MACE-MPA-0 (machine-learned potential) run on Mo3Cu (Pm-3n) finished: lowest q = 0 optical phonon frequency ν_opt (minus sign if imaginary) = 107.7 1/cm
DFT (PBEsol) run on Ba2Cu2HfSeS4 (C2/m) finished: calculated Eg = 0.00 eV
r2SCAN meta-GGA run on ordered In₀.₅Ga₀.₅P (P3m1), ε = -2.25% along [11̄00], all other strain components zero finished: calculated min. direct gap = 1.065 eV [expt.: unstrained In0.5Ga0.5P (alloy, F-43m): band gap = 1.9 eV (295 K)]
r²SCAN+SOC run on tungsten trioxide (P2₁/c), [001]–[010] shear strain: +3.6% finished: calculated min. direct gap = 2.233 eV [expt.: unstrained WO3 (monoclinic, P21/c): band gap = 2.8 eV]
HSE06 hybrid DFT run on LaSr (P3̄m1), at the lattice parameters of CaLa finished: density of states within about 0.2 eV of the Fermi energy = 0.905 states/eV per atom
GAM run on NaRbSe (P4/nmm) finished: arithmetic mean of the Voigt and Reuss shear moduli = 10.11 GPa, Young's modulus E in the Hill approximation = 25.59 GPa, C11 = 35.21 GPa, C12 = 5.92 GPa, C13 = 13.26 GPa
SOGGA11 run on Ga₂MgO₆Sn (P3̄m1) finished: calculated min. direct gap = 1.113 eV
mBJ run on chalcopyrite BeSiN2 (I-42d) finished: calculated Eg = 5.14 eV
PET-OMat-S (machine-learned potential) run on AlH₆Ti (R3̄), at the lattice parameters of CrAlH₆ finished: lowest q = 0 optical phonon frequency ν_opt (minus sign if imaginary) = -205.9 1/cm
r²SCAN+SOC run on NbPdSi (I4mm) finished: average volume per atom = 14.9 Å3/atom
MN15 run on anhydrite (calcium sulfate) (Cmcm) finished: calculated Eg = 9.83 eV
DFT (PBEsol) run on BrLaO₂Pb (I4mm), +2% (001) biaxial strain finished: strain energy = 6.432 meV atom⁻¹, mean biaxial stress (tension positive) = 2.369 GPa